GGA-PBEsol run on Te (tellurium) (space group Pmc21) (remark: doubtful) finished: cell volume per atom = 31.1 Å³/atom [measured: Te (P3221): volume 33.77 Å³/atom (diffraction)]
MACE-MPA-0 (machine-learned potential) run on ordered Ta0.5Nb0.5Ge (space group R-3m) finished: cell volume per atom = 17.9 Å³/atom
BLYP run on willemite-II silicon nitride (space group I-43d), -1.5% (111) biaxial strain finished: cell volume per atom = 9.8 Å³/atom [measured: unstrained Si3N4 (P63/m): volume 10.42 Å³/atom (diffraction)]
GGA-PBEsol run on Mo4HgPb (space group C2/m) finished: cell volume per atom = 17.2 Å³/atom